Simulation summary

Tl2Sr11Zn23O36 (P1, no. 1) by HSE06 hybrid DFT → calculated VBM–CBM gap 2.19 eV
LiAg5Br6 (P3m1) by DD-RSH-CAM with spin-orbit coupling → calculated VBM–CBM gap 3.64 eV
CsPa3O2N4 (C2/m, no. 12) by HSE06 hybrid DFT → calculated VBM–CBM gap 2.73 eV
Cd3SiO4F2 (Cmc21, no. 36) by HSE06 hybrid DFT → calculated VBM–CBM gap 2.91 eV
Be2GaAl3O8 (P21/c, no. 14) by an optimally tuned hybrid with spin-orbit coupling → calculated VBM–CBM gap 8.93 eV
PZT 75/25 (Pm, no. 6) by HSE06 hybrid DFT → calculated VBM–CBM gap 3.93 eV
Ba2CoNbO6 (I4/mmm, no. 139) by r2SCAN meta-GGA → calculated VBM–CBM gap 0.43 eV
lithium orthotantalate (I-43m, no. 217) by G0W0 with spin-orbit coupling → calculated VBM–CBM gap 7.13 eV [experiment: Li3TaO4 (alloy, Fm-3m): band gap 4.65 eV]
Ba6Lu3Cu4InO10Se4 (Cm, no. 8) by HSE06 hybrid DFT → calculated VBM–CBM gap 2.67 eV
Hf23TiO24N16 (Pmm2) by r2SCANh → calculated VBM–CBM gap 3.61 eV
IrZn16Ge8Si8As31 (P1, no. 1) by r2SCANh → calculated VBM–CBM gap 1.39 eV
Ti3Si21N32 (P-6) by HSE06 hybrid DFT → calculated VBM–CBM gap 3.19 eV